Computed values

Q: What does r²SCAN give for TiV2 [Fd-3m, #227] (uniaxial [111] strain of -0.75%)?
A: The DOS within ~0.2 eV of EF is 2.700 states/eV per atom, the strain energy is -0.230 meV per atom and the σ (uniaxial, tension positive) is 0.552 GPa.

Q: What does PET-OMat-S (machine-learned potential) give for AlInAu2Sb4 [P222] (remark: without LO-TO splitting)?
A: The maximum zone-center phonon frequency (no LO-TO splitting) is 229 cm^-1.

Q: What does GGA-PBE give for Al4AsN3 [P-43m, #215]?
A: The mean atomic volume is 13.4 Å^3/atom.

Q: What does r²SCAN give for K4PbO4 [P-1, #2]?
A: The cell length a is 6.585 Å, the lattice parameter b is 6.593 Å, the c lattice constant is 9.898 Å, the density is 3.778 g/cm^3, the average nearest-neighbor distance ⟨dNN⟩ is 2.346 Å and the shortest bond length from O to its first coordination sphere is 2.075 Å.
Experimentally, it has a = 6.586, b = 6.584, c = 9.866 Å (diffraction, on the paper's own axes).

Q: What does rev-vdW-DF2 give for Ge4S2SeTe [Pm, #6]?
A: The shortest bond length from Ge to its first coordination sphere is 2.412 Å and the first-shell Ge bond distance (max.) is 2.621 Å.

Q: What does rev-vdW-DF2 give for ordered W0.75Mo0.25O3 [I4mm, #107] (uniaxially strained by +1.6% along [001], zero transverse strain)?
A: The CBM effective mass is 0.25 m0.

Q: What does GGA-PBEsol give for YLuSi2O7 [C2, #5]?
A: The heat of formation is -3.32 eV/atom.

Task: estimate the GGA-PBE result for CuSi3 [P-6m2, #187].
Answer: mean atomic volume 13.8 Å^3/atom

Task: estimate the PBE+SOC result for a sheet of InGaS2.
Answer: CBM effective mass 0.22 m0

Q: What does GGA-PBE give for Ba2CaCr10Cd [Immm, #71]?
A: The heat of formation is 0.65 eV/atom.

Q: What does B3LYP give for O3-type NaCrS2 [R-3m] (-1% biaxial strain in the (0001) plane)?
A: The calculated electronic band gap is 2.83 eV.

Task: estimate the DFT-LDA result for PbZnSe2 [P3m1] (at 2 GPa).
Answer: mean atomic volume 26.6 Å^3/atom

Task: estimate the PET-OMat-S (machine-learned potential) result for ZrAlB4 [Pmmm].
Answer: bulk modulus B0 187 GPa

Q: What does PBE+U give for Eu2Ru5Si9 [I4/mmm, #139]?
A: The net magnetic moment μ is 0.00 Bohr magnetons per atom.

Task: estimate the PET-MAD-S 1.6 (machine-learned potential) result for Sn2GeSiO8 [C2/m, #12].
Answer: lowest optical phonon frequency at Γ (imaginary shown as negative) 131.9 cm^-1

Task: estimate the HSEsol result for Al2PCl2Br [P2/m] (+1.5% shear strain between [001] and [010]) (remark: doubtful: the cell may not be fully relaxed).
Answer: calculated electronic band gap 2.68 eV

Q: What does rVV10 give for Sn2SiC [R3m, #160] (P = 2 GPa)?
A: The mean atomic volume is 20.6 Å^3/atom.

Task: estimate the rigid-ion Morse (force field) result for alpha-quartz SiO2 [P3221, #154] (uniaxial [1-100] strain of +2%).
Answer: lowest optical phonon frequency at Γ (imaginary shown as negative) 154.7 cm^-1

Q: What does GW (G0W0 from LDA) give for ordered Ge0.5Si0.5C [P-4m2, #115] (biaxially strained by -2.25% in the (001) plane, cell otherwise fixed)?
A: The calculated min. direct gap is 2.779 eV.

Task: estimate the HSE03 result for ZnTlGaO4 [R3m, #160] (uniaxial [11-20] strain of -1%).
Answer: calculated electronic band gap 1.54 eV

Task: estimate the DFT-LDA result for ordered Si0.5Ge0.5 [Pmm2, #25] (+1.5% equibiaxial strain in (001)).
Answer: strain energy 4.339 meV per atom and direction-averaged in-plane stress σip (positive for tension) 2.191 GPa

Task: estimate the PET-OMAD-S (machine-learned potential) result for GeTiCSn [Pmm2] (+1% biaxial strain in the (001) plane, other dimensions held).
Answer: strain energy 1.997 meV per atom and direction-averaged in-plane stress σip (positive for tension) 1.625 GPa

Task: estimate the MACE-MPA-0 (machine-learned potential) result for Mg2SSe [R3m] (remark: without LO-TO splitting).
Answer: maximum zone-center phonon frequency (no LO-TO splitting) 316 cm^-1

Q: What does GGA-PBE give for G-phase Ta6Co16Si7?
A: The net magnetic moment μ is 0.00 Bohr magnetons per atom.